Computed values

[AM05] L12 MgAg3: formation energy per atom = -0.2 eV atom⁻¹
[RPBE] tetragonal YReSi (P4/nmm, tetragonal): DOS within ~0.2 eV of E_F = 0.810 states/eV per atom
[DFT (PBEsol)] trigonal In2AlP2As (P3m1, trigonal), in the In2GaP2As lattice: calculated E_g = 0.6 eV
[DFT (PBEsol)] monoclinic ZrPt3Si3Ge (Pm, monoclinic), biaxially strained by +1% in the (001) plane: volume = 16 Å³ per atom
[r2SCAN meta-GGA] tetragonal LaYAl2O6 (I-42m, tetragonal), ε = +1.6% along [100], all other strain components zero: calculated direct gap E_g,dir = 4.222 eV
[DFT (PBE)] ZrMoCS (P63mc), P3m1 order with 100% unlike pairs: DOS within ~0.4 eV of E_F = 0.494 states/eV per atom
[r2SCAN meta-GGA] β-Fe2PO5, under uniaxial strain of +0.8% in the [001] direction: a-axis length = 5.330 angstrom, cell length c = 12.59 angstrom, density = 4.137 g/cm³, ⟨d_NN⟩ = 1.728 angstrom, shortest P–X distance (X in the first shell) = 1.529 angstrom, longest P–X distance (X = first-shell neighbor) = 1.529 angstrom [measured: unstrained Fe2PO5 (α, Pnma): density 4.039 g/cm³ (single crystal); unstrained Fe2PO5 (I41/amd): a = 5.342, c = 12.485 Å (17 K, diffraction)]
[optB88-vdW] trigonal GeSi4C (P3m1, trigonal): calculated E_g = 0.0 eV
[DFT-LDA] SnCaHf2O6 (Amm2): directionally averaged hole effective mass (harmonic mean) = 1.452 m_e
[PBE+D3(BJ)] monoclinic ordered ScSbSe1.5Te1.5 (Cm, monoclinic): average of the 3 shortest interatomic distances from the Sc site = 2.770 angstrom
[optB88-vdW] L12 NiPt3 (Pm-3m): volume = 15 Å³ per atom
[DFT (PBE)] PdAu2In3 (R3m): formation energy per atom = -0.2 eV atom⁻¹
[DFT (PBEsol)] BiSbSe3, ultrathin sheet, in-plane ε_xx = ε_yy = +4.8%: lowest q = 0 optical phonon frequency ν_opt (minus sign if imaginary) = 43.88 cm⁻¹
[DFT (PBE)] orthorhombic Y2BiSbO7 (Imma, orthorhombic), applied [001]–[010] shear of +1.8% (remark: doubtful): average electron effective mass = 0.74 m_e
[DFT-LDA] monoclinic Cu2Ag5In3 (Pm, monoclinic), biaxially strained by +1.5% in the (001) plane: DOS within ~0.2 eV of E_F = 0.331 states/eV per atom
[GFN1-xTB (tight binding)] rhombohedral SnSi6C7 (R3m, rhombohedral), under uniaxial strain of -1.5% in the [11-20] direction (remark: doubtful): average electron effective mass = 0.74 m_e
[SevenNet-0+D3(BJ) (machine-learned potential)] BaNiO3-type BaTiS3, under uniaxial strain of +1% in the [1-100] direction: strain energy = 0.424 meV/atom, stress along the uniaxial loading direction (positive for tension) = 0.606 GPa
[DFT (PBEsol)] tetragonal ordered AlSb0.5P0.5 (P-4m2, tetragonal), Pm configuration, 67% heteroatomic pairs: relative energy vs. R3m ordering = -14.94 meV/atom
[DFT (PBEsol)] trigonal TaZrSe3Te (P3m1, trigonal) (remark: doubtful: it includes the strain energy of another functional's geometry): formation energy per atom = -0.9 eV atom⁻¹
[DFT (PBEsol)] monoclinic ZrTi2CrC4 (C2/m, monoclinic), biaxially strained by +0.5% in the (001) plane: DOS within ~0.2 eV of E_F = 0.436 states/eV per atom, spin polarisation in the vicinity of the Fermi level = 42.62 %, highest spin moment of any atom = 1.309 μB, strain energy = 0.747 meV/atom, average in-plane normal stress (+ tensile, − compressive) = 2.582 GPa
[PBE+D3(BJ)] monoclinic ordered MoS0.25Se1.25Te0.5 (Pm, monoclinic): volume = 20 Å³ per atom
[DFT (PBEsol)] rhombohedral HfZnO3 (R32, rhombohedral), under uniaxial strain of +1.5% in the [0001] direction: a-axis length = 5.235 angstrom, cell length c = 14.74 angstrom, density = 8.311 g/cm³, ⟨d_NN⟩ = 2.024 angstrom, shortest Hf–X distance (X in the first shell) = 2.031 angstrom, longest Hf–X distance (X = first-shell neighbor) = 2.163 angstrom
[HSE06 hybrid DFT] monoclinic ordered Sc0.25In0.5Ga0.25N (Cm, monoclinic), biaxially strained by -0.5% in the (001) plane: calculated direct gap E_g,dir = 2.103 eV
[PBE+D3(BJ)] matlockite-type BaFI (P4/nmm, tetragonal), under uniaxial strain of -1.5% in the [110] direction (remark: doubtful: it relaxed to a cell whose proportions differ from the given one's by over 8%): directionally averaged hole effective mass (harmonic mean) = 0.907 m_e, strain energy = 1.025 meV/atom, stress along the uniaxial loading direction (positive for tension) = -0.759 GPa